[r2SCAN] Ti₂GaGe in P6₃/mmc: volume = 17.7 Å³ per atom
[PET-OMAD-S (machine-learned potential)] hexagonal niobium diboride: elastic constant C44 = 219.6 GPa, Poisson's ratio (Hill average) = 0.207, longitudinal speed of sound in a polycrystal = 8.462 km/s, transverse speed of sound in a polycrystal = 5.145 km/s, elastic Debye temperature = 810.3 K [measured: Debye temperature 720 K (300 K)]
[PBEsol] Cu₃FeSe₂S₂ in Cmm2, 1 + 1 superlattice: density of states within about 0.4 eV of the Fermi level = 0.463 states/eV per atom, spin polarisation near the Fermi level = 59.71 %, largest spin moment on one atom = 2.506 μB, magnetocrystalline anisotropy (positive for an easy axis) = 0.102 meV/atom, magnetocrystalline anisotropy per volume (positive for an easy axis) = 0.855 MJ/m³, orbital moment of the most magnetic element = 0.063 μB
[HISS] B1 lead sulfide: volume = 26.3 Å³ per atom [measured: volume 25.91 Å³/atom (150 K, diffraction)]
[HSE06] Ba₄AgAuO₄F₂ in C2/m: mean distance from Ba to its 3 nearest neighbours = 2.528 Å
[r2SCAN] CoNiPt₂ in Pmmm, 3 + 3 superlattice (remark: doubtful: it includes the strain energy of another functional's geometry): energy of formation = -0.14 eV per atom
[PBEsol] TiRhCu4 in F-43m: energy of formation = -0.18 eV per atom
[r2SCAN] Co2Cu in I4/mmm: calculated band gap = 0.00 eV
[vdW-DF3-opt1] LaRu2AsSi in I4mm (remark: doubtful: it includes the strain energy of another functional's geometry): energy of formation = -0.85 eV per atom
[SevenNet-0 (machine-learned potential)] VIr2Si3 in R3m: elastic constant C11 = 228.3 GPa, elastic constant C12 = 186.7 GPa, elastic constant C13 = 150.7 GPa, elastic constant C33 = 195.0 GPa, elastic constant C44 = -10.46 GPa, highest zone-centre vibration of the computed cell = 350.1 cm⁻¹
[HSE06] BaMgO₄ in C2: mean electron mass = 1.01 electron masses
[r2SCAN] YPtSiGe in C2/m, 2 + 2 superlattice: density = 8.490 g/cm³, mean distance to the nearest neighbour = 2.591 Å, lattice constant a = 17.12 Å, lattice constant b = 4.127 Å, lattice constant c = 8.520 Å, β of the conventional cell = 90.02 °
[r²SCAN+D3(BJ)] TiCl₂Br₂ in P2/c: volume = 27.1 Å³ per atom
[WC] TiVB2 in Pmc21, 2 + 2 superlattice: density of states within about 0.4 eV of the Fermi level = 0.435 states/eV per atom
[PBEsol] Zr₂WAu in P4/mmm: energy of formation = -0.28 eV per atom
[rVV10] Y₂H₂ClI₃ in P3m1: mean electron mass = 0.97 electron masses